SrBi2O6 in P-31m
functional: PBEsol
V/N: 16.0 Å³/atom
measured: volume 15.77 Å³/atom (diffraction)

sulvanite Cu$_3$NbS$_4$, neutral S vacancy, 32-atom supercell, referenced to the pure elements
functional: PBEsol
formation enthalpy: 3.99 eV

ordered Ta$_{0.5}$Nb$_{0.5}$As in Imm2, Zr replacing Nb, 20% Zr doping
functional: r2SCAN
lattice parameter a: 3.467 Å
unit-cell parameter b: 3.466 Å
unit-cell parameter c: 11.81 Å
average nearest-neighbor distance at the 6-coordinate dopant site: 2.673 Å
relative variation of the volume per atom: 1.435 %

InGa$_2$As$_2$Sb in P3m1
functional: RPBE
mean density of states in a window of roughly ±0.4 eV centred on E$_F$: 0.031 states/eV per atom

CoCuGe2 in Pmn21, (100) surface, 5.3 Å film
functional: PET-OMat-S (machine-learned potential)
E$_{surf}$: 1.25 J m⁻²

GeBiSbTe4 in P2/m, no. 10, two-dimensional structure, 2 layers
functional: rev-vdW-DF2
average nearest-neighbor distance: 3.006 Å
out-of-plane distance between the outermost atoms: 24.78 Å
average interlayer spacing: 13.78 Å

MnFePBr in Pmm2, sheet, 4 layers
functional: r2SCAN+rVV10
mean density of states in a window of roughly ±0.2 eV centred on E$_F$: 0.704 states/eV per atom
spin polarisation near the Fermi level: -21.22 %
maximum local spin moment: 3.251 μB

In3AlGa2N6 in Cm
functional: PBE
V/N: 13.6 Å³/atom

Au in Fm$\bar{3}$m
functional: optB88-vdW
mean density of states in a window of roughly ±0.2 eV centred on E$_F$: 0.292 states/eV per atom
average v$_F$: 13.32 10⁵ m/s

Sn3CSi12 in P3m1
functional: PET-OMat-S (machine-learned potential)
V/N: 21.1 Å³/atom

SiGe$_3$S$_4$Se$_4$ in P1
functional: PBEsol
remark: doubtful: it includes the strain energy of another functional's geometry
alloy formation enthalpy from the Pc parent compounds GeSSe and SiSSe: -10.37 meV/atom

Al4PAs2Sb in R3m, (11-20) surface, 8.2 Å film
functional: PBE
valence band maximum below the vacuum level: 5.16 eV

InAlO$_3$ in C2/m, (100) facet, t$_{film}$ = 6.3 Å
functional: PBE
remark: doubtful: it includes the strain energy of another functional's geometry
E$_{surf}$: 0.34 J m⁻²

Hf2ZrTiN4 in C2/m, (010) surface, 4.7 Å film
functional: r2SCAN
work function Φ: 3.32 eV

ordered Hf$_{0.5}$Zr$_{0.5}$ in R$\bar{3}$m, (10$\bar{1}$0) facet, t$_{film}$ = 5.4 Å
functional: PBEsol
E$_{surf}$: 1.74 J m⁻²

MgCdSSe in P3m1, (11$\bar{2}$0) facet, t$_{film}$ = 8.3 Å
functional: r2SCAN
electron affinity: 3.66 eV

MoAl$_5$ in P6$_3$22, Cd replacing Al (site 2 of 3), 1 of 30 replaced
functional: SCAN
remark: doubtful: it includes the strain energy of another functional's geometry
ΔE$_{sub}$: 1.36 eV

ordered Cd$_{0.5}$Hg$_{0.5}$Cl$_2$ in C2/m, ultrathin sheet, 2 ML
functional: PET-OMat-S+D3(BJ) (machine-learned potential)
cleavage energy: 0.20 J m⁻²

Al$_2$Se$_3$ in R3, Sb replacing Se (site 2 of 4), 1 of 24 replaced
functional: RPBE
calculated width of the largest electronic gap close to E$_F$: 1.277 eV
calculated E$_{LUMO}$ − E$_{HOMO}$: 0.000 eV
measured: undoped Al2Se3 (wurtzite, P63mc): band gap 3.1 eV (298 K)

In$_2$GaAs$_2$Sb in Imm2, (100) facet, t$_{film}$ = 8.6 Å
functional: PBEsol
valence band maximum below the vacuum level: 4.87 eV

wurtzite InN, (10$\bar{1}$0) facet, t$_{film}$ = 9.3 Å
functional: PBE
valence band maximum below the vacuum level: 5.14 eV

HfTiS2Se2 in P-3m1, Br substituting for S, 25% Br
functional: PBE+D3(BJ)
mean density of states in a window of roughly ±0.4 eV centred on E$_F$: 0.418 states/eV per atom

face-centered cubic Rh, substitutional Pd, 1 of 27 replaced
functional: PET-OMAD-S (machine-learned potential)
ΔE$_{sub}$: 0.25 eV

ordered Si$_{0.5}$Ge$_{0.5}$ in Pmma
functional: PET-OMat-S (machine-learned potential)
G$_{VRH}$: 52.19 GPa
Young's modulus E in the Hill approximation: 126.2 GPa

antifluorite Rh$_2$P
functional: PBE
lattice parameter a: 5.543 Å
measured: a = 5.516 Å

BiSbS$_3$ in P2$_1$/m, ultrathin sheet, 3 ML
functional: PBE+D3(BJ)
electron affinity: 5.18 eV

FeCo$_2$ in I4/mmm
functional: PET-OMat-S (machine-learned potential)
V/N: 11.2 Å³/atom

Ru, (0001)-oriented film, thickness t ≈ 8 Å
functional: PBEsol
work function Φ: 5.13 eV

GeBi$_2$Te$_4$ in R$\bar{3}$m, ultrathin sheet, 1 ML
functional: LDA
m$_e$*: 0.10 mₑ

LaSi$_2$NbO$_8$ in I$\bar{4}$m2
functional: PBEsol
enthalpy of formation: -2.82 eV/atom

Cd$_3$SSe$_2$ in P$\bar{3}$m1, (11$\bar{2}$0) facet, t$_{film}$ = 7.9 Å
functional: PBEsol
average nearest-neighbor distance: 2.568 Å
extent of the slab's atomic coordinates along the surface normal: 6.810 Å
min. internuclear distance: 2.484 Å

β-Y$_2$Si$_2$O$_7$ in C2/m
functional: PBEsol
remark: doubtful: it includes the strain energy of another functional's geometry
enthalpy of formation: -3.27 eV/atom